First-principles data

| compound | symmetry | system | method | remark | result | experiment |
|---|---|---|---|---|---|---|
| cubic lithium cesium chromate | F-43m, no. 216 | +3% biaxial strain parallel to (111) | PBEsol | without LO-TO splitting | highest zone-center phonon 939 cm-1 | - |
| SnSi6C7 | R3m | -1.5% uniaxial strain along [1-100] | PBEsol | - | lattice constant c 54.38 Å; density 4.008 g/cm³; mean distance to the nearest neighbour 1.894 Å; shortest distance from C to its first shell of neighbours 1.841 Å; longest distance from C to its first shell of neighbours 2.039 Å; mean transverse strain 0.252 % | - |
| trigonal Ca2AsCl | P3m1, no. 156 | -1.5% biaxial strain parallel to (0001) | r²SCAN | - | computed smallest direct gap 2.039 eV | - |
| trigonal Ge2SbScTe5 | P3m1, no. 156 | +1% strain applied along the [1-100] axis | rev-vdW-DF2 | - | volume 29.3 Å³/atom | - |
| stannic selenide | - | two-dimensional (2D) nanosheet | PBE0@PBE | - | computed band gap 2.08 eV | - |
| cubic AuInCr4S8 | F-43m, no. 216 | ferromagnetic (001) sheets with alternating magnetization | PBE+rVV10L | - | magnetic moment 0.00 μB/atom | - |
| orthorhombic PdNiAg2 | Pmmm, no. 47 | - | PBE | - | largest spin moment on one atom 0.440 μB | - |
| monoclinic silicon(IV) oxide | Cc, no. 9 | -4.5% [100] uniaxial strain, lateral dimensions fixed | HSE06@PBE | - | computed band gap 7.47 eV | unstrained SiO2 (phase not stated): band gap 9.0 eV (indirect) |
| tetragonal MnPtNi6 | P4/mmm, no. 123 | - | PBE | - | formation energy -0.08 eV/atom | - |
| SmB3O6 | C2/c | - | PBEsol | - | density 4.547 g/cm³; mean distance to the nearest neighbour 1.483 Å; lattice constant a 10.02 Å; lattice constant b 8.331 Å; lattice constant c 6.205 Å; β of the conventional cell 128.2 ° | b = 8.055 Å (single crystal, single-crystal X-ray diffraction, on the paper's own axes) |
| molybdenum(IV) selenide | - | two-dimensional (2D) nanosheet, +1.5% in-plane biaxial strain | r²SCAN | - | electron affinity 4.27 eV | - |
| NbSiC2 | P3m1 | - | PBE | - | formation energy 0.03 eV/atom | - |
| spinel MgTi2O4 | - | -0.8% biaxial strain parallel to (001) | GFN1-xTB (tight binding) | - | density of states within about 0.4 eV of the Fermi level 0.939 states/eV per atom; energy relative to the unstrained cell 0.205 meV/atom; mean in-plane stress, positive in tension -0.624 GPa | - |
| BiPb2TaO6 | Amm2 | - | PBE | - | volume 18.1 Å³/atom | - |
| SnSi3Ge4 | Pmm2 | -1% biaxial strain in the (001) plane | PBE | - | volume 23.5 Å³/atom | - |
| tetragonal TiCoAl2 | P4/mmm, no. 123 | - | PBE | - | density of states within about 0.2 eV of the Fermi level 0.789 states/eV per atom; mean Fermi velocity 3.084 10⁵ m/s; Drude plasma energy (mean over directions) 4.353 eV; Drude plasma energy (in the basal plane) 4.272 eV; Drude plasma energy (along c) 4.511 eV; resistivity times mean free path, ρλ (mean over directions) 9.971 10⁻¹⁶ Ω m² | - |
| hexagonal InBiS2 | P-6m2, no. 187 | at a pressure of 1.5 GPa | PBEsol | doubtful | density of states within about 0.2 eV of the Fermi level 0.238 states/eV per atom | - |
| trigonal LaLuS3 | P3m1, no. 156 | - | GW (G₀W₀@PBE) | doubtful | computed band gap 3.11 eV | - |
| orthorhombic FePdB2 | Amm2, no. 38 | - | PET-OMat-S (machine-learned potential) | - | shear modulus (Hill average) 89.30 GPa; Young's modulus (Hill average) 236.1 GPa | - |
| BaSrF2Cl2 | Imma | -0.5% uniaxial strain along [010] | r2SCAN+D4 | - | hole mass (harmonic mean over directions) 1.913 m_e | - |
| monoclinic Si2CO6 | C2, no. 5 | -1% strain applied along the [010] axis | PBE | - | volume 10.6 Å³/atom | - |
| trigonal HfWN2 | P-3m1, no. 164 | - | SevenNet-l3i5 (machine-learned potential) | - | volume 11.3 Å³/atom | - |
| monoclinic HfNbO4 | P21/c, no. 14 | - | PBEsol | - | density 7.719 g/cm³; mean distance to the nearest neighbour 2.038 Å; lattice constant a 5.712 Å; lattice constant b 4.797 Å; lattice constant c 5.770 Å; β of the conventional cell 114.1 ° | - |
| cubic PtCd2 | Fm-3m, no. 225 | - | PBE | - | volume 22.5 Å³/atom | - |